## NaSrP (space group P-62m, no. 189), +1% biaxial strain in the (0001) plane, other dimensions held
PET-MAD-S 1.6 (machine-learned potential) results
lowest optical phonon frequency at Γ (imaginary shown as negative): 87.54 cm⁻¹

## K2SnCl6 (space group Fm-3m), +2.4% uniaxial strain along [110], other dimensions held
DFT (LDA) results
calculated minimum direct band gap: 2.084 eV

## MgCd$_2$HgTe$_4$ (space group Cm, no. 8), +1.2% uniaxial strain along [001]
MACE-MPA-0 (machine-learned potential) results
atomic volume: 36.5 Å³ per atom

## ordered Ge$_{0.5}$Si$_{0.5}$O$_2$ (space group P321, no. 150), -1% biaxial strain in the (0001) plane
DFT-PBEsol results
electron effective mass: 0.57 mₑ

## Sr2HfNbO6 (space group P4/mmm)
revTPSS results
electronic density of states near the Fermi level (within about 0.2 eV): 0.272 states/eV per atom

## ZrGa$_3$ (space group I4/mmm, no. 139)
DFT-PBEsol results
atomic volume: 16.9 Å³ per atom
experiment: volume 17.21 Å³/atom (diffraction)

## ordered Si$_{2.5}$Ge$_{0.5}$N$_4$ (space group Cc, no. 9)
DFT-PBEsol results
remark: doubtful
m$_h$* (harmonic average over directions): 1.410 mₑ

## Mn$_2$AlAs$_3$ (space group P-6m2, no. 187), at 3 GPa
DFT-r2SCAN results
electronic density of states near the Fermi level (within about 0.2 eV): 0.363 states/eV per atom
electron spin polarization in an energy window around E$_F$: 21.72 %
maximum atom-resolved spin moment: 3.388 μ_B

## tetragonal perovskite PbTiO$_3$
MACE-MPA-0 (machine-learned potential) results
isotropic shear modulus μ (Hill approximation): 41.50 GPa
polycrystalline Young's modulus (Hill): 104.8 GPa
C$_{11}$: 164.3 GPa
C$_{12}$: 81.11 GPa
C$_{13}$: 44.07 GPa
C$_{33}$: 73.02 GPa
experiment: Young's modulus 81 GPa (298 K), C11 237 GPa (tetragonal), C12 101 GPa (Brillouin scattering), C13 77 GPa (single crystal, Brillouin scattering), C33 105 GPa (single crystal, Brillouin scattering)

## wurtzite CuI (space group P63mc), +0.8% uniaxial strain along [0001]
DFT (LDA) results
E$_{strained}$ − E$_{unstrained}$: 0.330 meV atom⁻¹
uniaxial stress (tension positive): 0.514 GPa

## aluminium chloride (AlCl3) (space group C2/m, no. 12), biaxial ε_∥ = -1.5%, (001) plane
PET-MAD-S 1.6+D3(BJ) (machine-learned potential) results
atomic volume: 21.5 Å³ per atom
experiment: unstrained AlCl3 (C2/m): volume 22.09 Å³/atom (diffraction)

## Nb$_2$S$_2$SeTe (space group P3m1, no. 156), P3m1 order with 27% unlike pairs
DFT-PBEsol results
remark: doubtful: it includes the strain energy of another functional's geometry
formation energy per atom: -0.89 eV per atom